Q: What does SCAN+rVV10 give for Te substituting for In in delafossite AgInO2 (R-3m) (1 in 7) (remark: doubtful: it includes the strain energy of another functional's geometry)?
A: The substitutional energy is 3.70 eV.

Q: What does GGA-PBEsol give for Zr4CuAu3AlGa3 (R3m)?
A: The formation energy is -0.53 eV/atom.

Task: estimate the GGA-PBEsol result for the neutral V_Sr defect in double perovskite CoNbO6Sr2 (Fm-3m) (supercell size: 40 atoms).
Answer: maximum local spin moment 0.373 μB

Task: estimate the GGA-PBEsol result for NiV7 (Im-3m).
Answer: average DOS within approximately ±0.4 eV of the Fermi level 1.330 states/eV per atom

Q: What does r2SCAN+rVV10 give for Mn3N2 (R-3c)?
A: The average DOS within approximately ±0.2 eV of the Fermi level is 0.681 states/eV per atom, the spin polarization near the Fermi level is 43.84 % and the maximum local spin moment is 3.055 μB.
In the lab, Mn3N2 (I4/mmm) shows an ordered moment of 3.4 μB (for Mn, 11 K, neutron powder diffraction).

Q: What does HSE give for Sn substituting for Sb in FrPbSb (C2/m) (1 in 12) (remark: doubtful: it includes the strain energy of another functional's geometry)?
A: The substitutional energy is 0.86 eV.

Q: What does HSE give for a thin (11-20)-oriented layer of Y2C (diyttrium carbide) (around 7 angstroms thick, outermost yttrium swapped out for lanthanum)?
A: The workfunction is 2.40 eV.

Task: estimate the GAM result for the O_Ge defect (next to 3 Ge and 1 Sn) in Ge3Si4Sn5 (P3m1) (on 1 of 9 sublattice sites).
Answer: calculated E_gap (HOMO-LUMO) 0.000 eV

Task: estimate the r2SCAN+D3(BJ)-ATM result for the As_S defect in NaS2Sc (R-3m) (on 1 of 14 sublattice sites).
Answer: net magnetic moment of the simulation cell (spin only) 1 μB and maximum local spin moment 0.388 μB

Q: What does TM give for a two-dimensional (2D) nanosheet of 1T-tantalum carbosulfide (1-layer-thick film)?
A: The average DOS within approximately ±0.2 eV of the Fermi level is 0.281 states/eV per atom.

Task: estimate the MACE-MPA-0 (machine-learned potential) result for the (100) face of B2Fe4Nb (Cmmm) (8.4 Å thick film).
Answer: surface formation energy 2.53 J/m²

Task: estimate the HSE result for Ba substituting for Cs in CsAuH3 (I4/mmm) (1 in 6).
Answer: calculated maximum gap around the Fermi energy 2.620 eV and calculated E_gap (HOMO-LUMO) 0.000 eV

Q: What does HISS give for CSi6 (R3m)?
A: The average DOS within approximately ±0.4 eV of the Fermi level is 0.011 states/eV per atom.

Task: estimate the r²SCAN result for Fe6CoNi (R-3m).
Answer: lattice parameter a 4.020 Å and c-axis length 19.72 Å

Q: What does HSE give for CoPTe (Pbca)?
A: The calculated density is 7.226 g cm⁻³, the mean nearest-neighbour distance is 2.324 Å, the lattice parameter a is 5.806 Å, the lattice parameter b is 5.922 Å, the c-axis length is 11.63 Å and the Te–neighbour distance averaged over the 4 closest atoms is 2.538 Å.

Q: What does GGA-PBEsol give for Fe3MnNi5Pd (Pmm2)?
A: The Mn–neighbour distance averaged over the 12 closest atoms is 2.506 Å.